DFT results

SrPbTi2O6 in Imm2, +3% uniaxial strain along [001] | MACE-MPA-0 (machine-learned potential) | highest Γ-point phonon frequency of the simulation cell 784.5 cm⁻¹ | energy difference ΔE with respect to the unstrained lattice 4.456 meV per atom | tension-positive uniaxial stress 3.464 GPa
ordered AlP0.5As0.5 in R3m, external pressure of 3 GPa | DFT (LDA) | calculated Eg 1.17 eV
Ti2WNiSi4 in Pm, -3% biaxial strain in the (100) plane, other dimensions held | DFT-PBEsol | density of states within about 0.2 eV of the Fermi energy 0.434 states/eV per atom | energy difference ΔE with respect to the unstrained lattice 31.93 meV per atom | average in-plane stress (tensile positive) -13.30 GPa
ordered Hf0.75Ti0.25O2 in Pmm2 | DFT-PBE | mean atomic volume 11.0 Å3/atom
KLaRu2O6 in P4/mmm, -1% biaxial strain in the (100) plane | SevenNet-l3i5 (machine-learned potential) | energy difference ΔE with respect to the unstrained lattice 2.473 meV per atom | average in-plane stress (tensile positive) -3.139 GPa
VMo3S4Se4 in P3m1, biaxial ε∥ = +1%, (0001) plane | PBE+D2 | magnetic moment per atom 0.07 μ_B/atom
BiCuTeCl2 in Cmcm | MS2 (remark: doubtful) | hole effective mass (harmonic mean over directions) 1.123 mₑ
Ge3Sb4 in P31c | SevenNet-l3i5 (machine-learned potential) (remark: without LO-TO splitting) | ω_max(Γ) 185 cm⁻¹
wurtzite Si0.5Ge0.5, biaxial ε∥ = +2.4%, (10-10) plane | GFN1-xTB (tight binding) | calculated Eg 0.23 eV [expt.: Si0.5Ge0.5 (alloy, amorphous): optical gap 1.45 eV (film, hydrogenated a-Si,Ge:H, about 50 at.% Ge, glow discharge, Tauc plot)]
GaN (gallium mononitride), [11-20] axis strained by +1%, remaining dimensions unchanged | GFN1-xTB (tight binding) | energy difference ΔE with respect to the unstrained lattice 0.705 meV per atom | tension-positive uniaxial stress 1.729 GPa
SnWS4 in Imma, ε_biax = -3% in the (001) plane, all other strains zero | DFT-PBEsol | average nearest-neighbor distance 2.419 Å | minimum first-shell coordination distance d_min of S 2.367 Å | first-shell S bond distance (max.) 2.606 Å
LiMoTa2 in Fm-3m | DFT-r2SCAN | total DOS at the Fermi energy 0.758 states/eV per atom
WTe2 (tungsten(IV) telluride), nanosheet | DFT-PBE | lowest q = 0 optical phonon frequency ν_opt (minus sign if imaginary) 118.1 cm⁻¹
AlSc2N3 in P-3m1, uniaxial strain ∥ [0001]: -0.8% | DFT-r2SCAN | mean atomic volume 10.3 Å3/atom
CdGeFe2O5 in P21/m | PBE+U | highest spin moment of any atom 3.760 μB
Ge5SiN8 in R-3m | PET-OMAD-S+D3(BJ) (machine-learned potential) | lowest q = 0 optical phonon frequency ν_opt (minus sign if imaginary) 153.8 cm⁻¹
Bi2S3, sheet, on the lattice of Bi2Se3 | HSEsol | electron affinity (EA) 5.72 eV
AlScYN3 in P3m1 | DFT-PBE | bulk modulus B0 190 GPa
Mo2YKO6 in P4/mmm | MACE-MPA-0 (machine-learned potential) (remark: without LO-TO splitting) | ω_max(Γ) 615 cm⁻¹
LaCoO3 (lanthanum cobaltate) in Imma, ferromagnetic order | DFT-PBEsol | magnetic moment per atom 0.25 μ_B/atom [expt.: LaCoO3 (phase not stated): saturation moment per atom 0.12 μB (10 K, tensile-strained epitaxial film on LSAT(110), magnetization curve)]
zincospiroffite (Zn2Te3O8), biaxial ε∥ = +3%, (001) plane | DFT-PBEsol | cell length a 12.95 Å | lattice constant b 5.365 Å | c lattice constant 11.44 Å | theoretical density 5.438 g cm⁻³ | average nearest-neighbor distance 1.939 Å | minimum first-shell coordination distance d_min of Zn 2.013 Å [expt.: Zn2Te3O8 (C2/c): a = 12.681, b = 5.2, c = 11.786 Å (single crystal, single-crystal X-ray diffraction, on the paper's own axes)]
CoIn2F4 in I4/mmm | DFT-HSE06 | highest spin moment of any atom 2.641 μB
ZrN (zirconium(III) nitride) in P6_3/mmc, biaxial ε∥ = -0.5%, (0001) plane | DFT (LDA) | density of states within about 0.2 eV of the Fermi energy 0.278 states/eV per atom
MgZnO2 in C2/m, +3% uniaxial strain along [010] | MACE-MPA-0 (machine-learned potential) | mean atomic volume 10.1 Å3/atom